When scheelite-type NaO<sub>4</sub>I in I4<sub>1</sub>/a, #88 is calculated with DFT (PBE) (remark: without LO-TO splitting), the top optical phonon is 798 cm⁻¹. In experiments on it, the highest zone-centre phonon is 847.3 cm⁻¹ (powder, 293 K, Raman).
When orthorhombic ordered Sn<sub>0.5</sub>Si<sub>0.5</sub>O<sub>2</sub> in Cmmm, #65 (biaxially strained by +1.6% in the (001) plane) is calculated with PET-OMAD-S (machine-learned potential) (remark: without LO-TO splitting), the top optical phonon is 791 cm⁻¹.
We ran PET-OMAD-S (machine-learned potential) on B2 ZrRu in Pm-3m (+1.2% biaxial strain in the (001) plane) (remark: without LO-TO splitting) and found that its top optical phonon is 173 cm⁻¹.
When ZrO2 in P42/nmc is calculated with BLYP (remark: without LO-TO splitting), the top optical phonon is 611 cm⁻¹. Measurements on it find a highest zone-centre phonon of 648 cm⁻¹ (tetragonal, powder, Raman spectroscopy).
When RbKAl2Cl8 in Cmmm, No. 65 is calculated with rVV10 (remark: without LO-TO splitting), the top optical phonon is 381 cm⁻¹.
We ran DFT (PBEsol) on beta-Sn3N4 in P63/m (remark: without LO-TO splitting) and found that its top optical phonon is 758 cm⁻¹.
When cubic chromium disilicide (CrSi<sub>2</sub>) in Fm-3m, #225 is calculated with DFT (PBE) (remark: without LO-TO splitting), the top optical phonon is 314 cm⁻¹. Experiment gives CrSi2 (P6422) a highest zone-centre phonon of 456 cm⁻¹ (single crystal, 295 K, circularly polarised Raman).
When cubic zirconium disulfide (ZrS<sub>2</sub>) in Fm-3m, #225 is calculated with MACE-MPA-0 (machine-learned potential) (remark: without LO-TO splitting), the top optical phonon is 226 cm⁻¹. In the lab, ZrS2 (P-3m1) shows a highest zone-centre phonon of 335 cm⁻¹ (Raman at room temperature).
We ran DFT (PBEsol) on hexagonal lutetium (Lu) in P6<sub>3</sub>/mmc, #194 (remark: without LO-TO splitting) and found that its top optical phonon is 126 cm⁻¹.
When hexagonal ordered In<sub>0.5</sub>Ga<sub>0.5</sub>S<sub>0.5</sub>Se<sub>0.5</sub> in P-6m2, #187 is calculated with PBE+D3(BJ) (remark: without LO-TO splitting), the top optical phonon is 327 cm⁻¹.
We ran PW91 on trigonal Cd<sub>2</sub>AsCl in P3m1, #156 (under uniaxial strain of +1% in the [0001] direction) (remark: without LO-TO splitting) and found that its top optical phonon is 204 cm⁻¹.
We ran DFT (r2SCAN) on tetragonal NaTaSO<sub>2</sub> in P4/mmm, #123 (remark: doubtful; without LO-TO splitting) and found that its top optical phonon is 500 cm⁻¹.
We ran DFT (PBEsol) on tetragonal RuIrSi<sub>4</sub> in P4/mmm, #123 (remark: without LO-TO splitting) and found that its top optical phonon is 325 cm⁻¹.
When ScBN2 in P3m1 is calculated with DFT (PBE) (remark: without LO-TO splitting), the top optical phonon is 1062 cm⁻¹.
When 2H-tungsten disulfide is calculated with GFN1-xTB (tight binding) (remark: doubtful: it relaxed to a cell whose proportions differ from the given one's by over 8%; without LO-TO splitting), the top optical phonon is 450 cm⁻¹. In the lab, it shows a highest zone-centre phonon of 438 cm⁻¹ (at 300 K, by infrared reflectance, on a pressed pellet).
When a sheet of SnS (+3% biaxial strain in its plane) is calculated with DFT (LDA) (remark: without LO-TO splitting), the top optical phonon is 307 cm⁻¹.
When a two-dimensional (2D) nanosheet of antimony telluride (Sb<sub>2</sub>Te<sub>3</sub>) (under an in-plane biaxial strain of -3%) is calculated with DFT (PBE) (remark: without LO-TO splitting), the top optical phonon is 181 cm⁻¹.
When trigonal tellurium in P3<sub>1</sub>21, #152 is calculated with PBE+D4 (remark: without LO-TO splitting), the top optical phonon is 127 cm⁻¹. Experiment gives it a highest zone-centre phonon of 140 cm⁻¹ (trigonal, 300 K, Raman scattering).
We ran DFT (PBE) on cubic LiRuIn<sub>2</sub> in Fm-3m, #225 (biaxially strained by +4.5% in the (110) plane) (remark: doubtful: the differences between the cells may be largely numerical noise or rounding; without LO-TO splitting) and found that its top optical phonon is 340 cm⁻¹.
When orthorhombic SnSi<sub>2</sub>Ge<sub>3</sub> in Imm2, #44 (under uniaxial strain of -1% in the [001] direction) is calculated with SevenNet-0 (machine-learned potential) (remark: without LO-TO splitting), the top optical phonon is 336 cm⁻¹.
When δ1-molybdenum mononitride ((0001) in-plane biaxial strain of +3%, no out-of-plane cell relaxation) is calculated with DFT (PBEsol) (remark: without LO-TO splitting), the top optical phonon is 451 cm⁻¹.
We ran PET-OMAD-S (machine-learned potential) on AlHf3NbSi3 in Pm (remark: without LO-TO splitting) and found that its top optical phonon is 430 cm⁻¹.
When cubic LaPbAlSnO<sub>6</sub> in F-43m, #216 is calculated with MACE-MPA-0 (machine-learned potential) (remark: without LO-TO splitting), the top optical phonon is 751 cm⁻¹.
When trigonal MgHgZnO<sub>3</sub> in P3m1, #156 is calculated with MACE-MPA-0 (machine-learned potential) (remark: without LO-TO splitting), the top optical phonon is 554 cm⁻¹.
When anatase titanium dioxide (under +4.5% shear between [100] and [001]) is calculated with GFN1-xTB (tight binding) (remark: without LO-TO splitting), the top optical phonon is 551 cm⁻¹. In the lab, unstrained TiO2 (anatase, I41/amd) shows a highest zone-centre phonon of 639 cm⁻¹ (powder, Raman).
When tetragonal IrPtAl<sub>2</sub> in P4/mmm, #123 is calculated with DFT (PBEsol) (remark: without LO-TO splitting), the top optical phonon is 399 cm⁻¹.
We ran DFT (PBEsol) on tetragonal LaSi<sub>2</sub>TaO<sub>8</sub> in I-4m2, #119 (remark: without LO-TO splitting) and found that its top optical phonon is 1029 cm⁻¹.
We ran PET-OMat-S (machine-learned potential) on rhombohedral BiRu<sub>2</sub>AlO<sub>6</sub> in R3, #146 (remark: without LO-TO splitting) and found that its top optical phonon is 580 cm⁻¹.
We ran SevenNet-0 (machine-learned potential) on monoclinic ordered CuIn<sub>0.5</sub>Al<sub>0.5</sub>O<sub>2</sub> in C2/m, #12 ((001) in-plane biaxial strain of +1%, no out-of-plane cell relaxation) (remark: without LO-TO splitting) and found that its top optical phonon is 650 cm⁻¹.
When rhombohedral AgAu<sub>3</sub>O<sub>2</sub> in R-3m, #166 ((0001) in-plane biaxial strain of +1.5%, no out-of-plane cell relaxation) is calculated with DFT (PBEsol) (remark: without LO-TO splitting), the top optical phonon is 545 cm⁻¹.
We ran MACE-MPA-0 (machine-learned potential) on tetragonal ordered PbZr<sub>0.5</sub>Ti<sub>0.5</sub>O<sub>3</sub> in P4/mmm, #123 (remark: without LO-TO splitting) and found that its top optical phonon is 716 cm⁻¹.
When hexagonal AuCd in P6<sub>3</sub>/mmc, #194 is calculated with DFT (PBE) (remark: without LO-TO splitting), the top optical phonon is 165 cm⁻¹.